Hg2ZnS2Se in Imm2 by PET-OMat-S (machine-learned potential) -> V/N 25.7 Å³ per atom
AlGa4InN6 in Cm, -2% biaxial strain in the (010) plane by GGA-PBEsol -> V/N 11.5 Å³ per atom
HfTiO4 in P-4m2 by SevenNet-l3i5 (machine-learned potential) -> V/N 10.7 Å³ per atom
La2MnO6Sn in C2/m, -2% uniaxial strain along [100] by GGA-PBEsol -> V/N 13.2 Å³ per atom
dhcp Al, started as P63/mmc by DFT-LDA -> V/N 15.9 Å³ per atom [expt.: Al (Fm-3m): volume = 16.41 Å³/atom (diffraction)]
Zr2GeSiS2 in P-4m2, -1.6% biaxial strain in the (001) plane by LAK -> V/N 17.6 Å³ per atom
LuAu3Al7 in R-3c, +1% uniaxial strain along [11-20] by PET-OMat-S (machine-learned potential) -> V/N 18.0 Å³ per atom [expt.: unstrained LuAu3Al7 (R-3c): volume = 17.52 Å³/atom (diffraction)]
TaReAl10 in P312 by DFT-LDA -> V/N 14.9 Å³ per atom
InGaP2 in P-4m2 by r²SCAN -> V/N 23.0 Å³ per atom
Hf3Si5W4 in Cm, +1.5% biaxial strain in the (001) plane by PET-OMAD-S (machine-learned potential) -> V/N 16.6 Å³ per atom
HfSe2 in P42/nmc by r²SCAN -> V/N 23.8 Å³ per atom
Al5BN3P3 in Cm, at 3 GPa by r²SCAN -> V/N 13.6 Å³ per atom
Co3Ni3W2 in Amm2 by PET-OMat-S (machine-learned potential) -> V/N 11.7 Å³ per atom
AsIn3PSb in Imm2, +0.75% biaxial strain in the (001) plane by TPSS -> V/N 30.5 Å³ per atom
wurtzite InN in P63mc by r²SCAN -> V/N 15.6 Å³ per atom [expt.: volume = 15.39 Å³/atom (diffraction)]
CoGe3Pd2Ti3 in Amm2, +1% uniaxial strain along [001] by GGA-PBE -> V/N 15.2 Å³ per atom
GeSiTi2 in Pmmm by GGA-PBEsol -> V/N 14.8 Å³ per atom
GeN8Sn5 in Pm, +1% biaxial strain in the (001) plane by MACE-MPA-0 (machine-learned potential) -> V/N 16.5 Å³ per atom
L10 CoPt in P4/mmm, at 4.5 GPa by PET-OMat-S (machine-learned potential) -> V/N 12.8 Å³ per atom [expt.: CoPt (P4/mmm) at ambient pressure: volume = 13.34 Å³/atom (diffraction)]
AuAg3 in Cmmm, -1.5% uniaxial strain along [001] by PET-OMat-S (machine-learned potential) -> V/N 17.8 Å³ per atom
rock-salt GaN by DFT-LDA -> V/N 9.3 Å³ per atom [expt.: GaN (P63mc): volume = 11.52 Å³/atom (diffraction)]
O3SrTi in P63/mmc by r2SCAN+D3(BJ) -> V/N 12.2 Å³ per atom [expt.: O3SrTi (Pm-3m): volume = 11.91 Å³/atom (diffraction)]
Cu2P2Si in Pmmm, at 10 GPa by MACE-MPA-0 (machine-learned potential) (remark: doubtful: it relaxed to a cell whose proportions differ from the given one's by over 8%) -> V/N 13.9 Å³ per atom
HfZrNb2O8 in P2/m, -1.6% uniaxial strain along [001] by GGA-PBE -> V/N 10.7 Å³ per atom